First-principles data

F18Mn5Ni4 [P321] was studied in HSE, where its computed minimum direct band gap equals 4.68 eV and its mass density equals 4.33 g/cc.
Within r²SCAN, GeMn4P3Sr2 [C2/m] is found to have a max. atomic moment of 3.65 Bohr magnetons, a spontaneous magnetization of 0.00 T and an absolute DOS spin polarization at E_F of 0.0 %.
Within GGA-PBE, Cl4FeTl [Ama2] is found to have an average volume per atom of 34.4 Å³/atom.
Within r²SCAN, vanadium disilicide (VSi2) [I4/mmm] is found to have an elastic shear modulus of 137 GPa and a modulus of elasticity of 330 GPa. In the lab, VSi2 (P6222) shows a shear modulus of 147.9 GPa (single crystal, Hill average of measured single-crystal elastic constants) and a Young's modulus of 331 GPa.
Within HSE, BaAuSb [P63/mmc] is found to have a computed E_g of 0.00 eV.
BaCs2O7P2 [R-3m] was studied in HSE, where its computed minimum direct band gap equals 6.21 eV, its mass density equals 4.00 g/cc and its E_hull (compound itself excluded from the hull) equals 24 meV/atom.
Within r2SCAN+U, potassium hexafluoronickelate(III) (K3NiF6) [P21/c] (remark: the magnetic order is undecided) is found to have a max. atomic moment of 0.90 Bohr magnetons, a spontaneous magnetization of 0.07 T and a magnetic energy difference ΔE = E_other − E_FM (lowest-energy other order) of 0.0 meV per magnetic atom.
Within r²SCAN, K3TaSnAs4 [P21] is found to have a magnetic moment per atom of 0.00 μB/atom.
Within DD-r2SCANH with spin-orbit coupling, NbS4 [P-1] is found to have a computed E_g of 1.68 eV.
Li4Mn2P3 [Imm2] was studied in r²SCAN, where its average volume per atom equals 16.2 Å³/atom.
Within HSEsol, CaSe2Zn [I-42d] is found to have an average volume per atom of 25.1 Å³/atom.
Within r2SCANh, LaMoN3 [R3c] is found to have an average volume per atom of 13.1 Å³/atom.